First-principles data

According to HSE06 hybrid DFT, ordered Si0.125Ge0.875 (space group P-4m2) (+3% uniaxial strain along [001], other dimensions held) has a theoretical smallest direct gap of 0.702 eV.
According to HSEsol, ordered Cs0.5Na2Li0.5Bi (space group P3m1) (remark: doubtful: the gap is so narrow that the bands may be crossed or inverted) has a theoretical smallest direct gap of 0.101 eV.
At the HSE06 hybrid DFT level, RuCaO4 (space group I41/amd) shows a theoretical smallest direct gap of 2.544 eV and a largest spin moment on one atom of 0.795 μB.
According to HSE06+D3(BJ), C4H10N2O4 (space group Pccn) (-1% biaxial strain in the (010) plane) has a theoretical smallest direct gap of 7.032 eV.
At the PBE0 level, GaTlSSe (space group P63mc) shows a theoretical smallest direct gap of 1.430 eV.
At the evGW0@r2SCAN level, GaBP2 (space group P-4m2) shows a theoretical smallest direct gap of 1.651 eV.
According to HSE06 hybrid DFT, ordered Mg0.125Zn0.875S0.875Se0.125 (space group P3m1) (on the lattice of CdZn7S7Se) has a theoretical smallest direct gap of 2.866 eV and a median energy of the optical transitions of 7.377 eV.
At the vdW-DF3-opt1 level, cubic strontium chloride shows a theoretical smallest direct gap of 5.287 eV. In the lab, SrCl2 (Fm-3m) shows a band gap of 7.5 eV (Cl K and L2).
At the HSE06 hybrid DFT level, tin monoselenide (space group I4/m) (at 3 GPa) shows a theoretical smallest direct gap of 1.322 eV. Experimentally, SnSe (orthorhombic (GeS-type, Pnma)) at ambient pressure has a smallest direct gap of 1.07 eV (single crystal, 20 K, photoreflectance).
At the HSE06 hybrid DFT level, Hg2Zn4S3Se3 (space group P3m1) shows a theoretical smallest direct gap of 1.518 eV and a hole mass (harmonic mean over directions) of 0.348 m_e.
According to WC, AuAgCs6O2 (space group P-6m2) has a theoretical smallest direct gap of 1.544 eV.
At the HSE06+D3(BJ) level, C20H10F8O4 (space group P-1) shows a theoretical smallest direct gap of 3.408 eV and a hole mass (harmonic mean over directions) of 2.832 m_e.
At the LC-ωPBE level, Zr2Hf2S7Se (space group Cm) shows a theoretical smallest direct gap of 5.631 eV.
According to CAM-B3LYP, wurtzstannite copper zinc tin sulfide has a theoretical smallest direct gap of 4.181 eV.
According to MGGAC, CaCsSbCl6 (space group P312) (-0.5% biaxial strain in the (0001) plane) has a theoretical smallest direct gap of 4.191 eV.
According to vdW-DF2, ordered AlAs0.8Sb0.2 (space group I-4) has a theoretical smallest direct gap of 1.052 eV.
At the DFT (PBEsol) level, zinc sulphide (space group P63mc) (+3% biaxial strain in the (0001) plane) shows a theoretical smallest direct gap of 1.767 eV. As measured, unstrained ZnS (sphalerite, F-43m) has a band gap of 3.6 eV (at Γ).
At the r2SCAN meta-GGA level, ordered Rb1.5KLi0.5P (space group R-3m) shows a theoretical smallest direct gap of 1.479 eV.
According to r2SCAN+D3(BJ), C16H14IN3S2 (space group P1) has a theoretical smallest direct gap of 3.105 eV.
At the HSE06 hybrid DFT level, KInPo (space group P21/m) (remark: doubtful: the k-points may have missed a band edge, or a crossing of bands) shows a theoretical smallest direct gap of 0.281 eV.
At the LAK level, C4H6Se (space group C2/c) shows a theoretical smallest direct gap of 1.905 eV.
According to DD-RSH-CAM, C2H4N2O2 (space group P21/c) (at 6 GPa) has a theoretical smallest direct gap of 6.495 eV.
According to r2SCAN+D3(BJ), Mg2SiS4 (space group P-3m1) (+2% uniaxial strain along [11-20], other dimensions held) has a theoretical smallest direct gap of 2.758 eV.
According to HSE06 hybrid DFT, SnIn4Se4 (space group Pa-3) has a theoretical smallest direct gap of 1.616 eV and a hole mass (harmonic mean over directions) of 0.373 m_e. In experiments on it, the band gap is 1.6 eV (powder, diffuse reflectance UV-visible spectroscopy).
According to AK13, C6H14N2Te10 (space group P-1) (-2.4% uniaxial strain along [100]) has a theoretical smallest direct gap of 1.015 eV.
According to sX-LDA, RuAl2 (space group Fddd) (+3.6% uniaxial strain along [010], other dimensions held) has a theoretical smallest direct gap of 1.358 eV.
According to GW (G0W0 from r2SCAN), X2-scandium oxyorthosilicate (space group C2/c) has a theoretical smallest direct gap of 7.226 eV.
At the HSE06 hybrid DFT level, Sn4S6SeTe (space group R3m) (+1.8% shear strain between [11-20] and [0001]) shows a theoretical smallest direct gap of 1.038 eV, an energy relative to the unstrained cell of 0.650 meV/atom and a shear stress of 0.450 GPa.
According to GW (G0W0 from r2SCAN), ordered Si0.5Sn0.5 (space group P3m1) has a theoretical smallest direct gap of 0.969 eV.
According to HSE06 hybrid DFT, ordered CuBS0.5Se1.5 (space group P1) has a theoretical smallest direct gap of 2.413 eV.
At the HSE06 hybrid DFT level, GeSc2S2Te2 (space group Pmm2) (at 0.5 GPa) (remark: doubtful) shows a theoretical smallest direct gap of 1.215 eV.
At the rev-vdW-DF2 level, SeO2 (space group Pmc21) (remark: doubtful: it relaxed to a cell whose proportions differ from the given one's by over 8%) shows a theoretical smallest direct gap of 3.627 eV.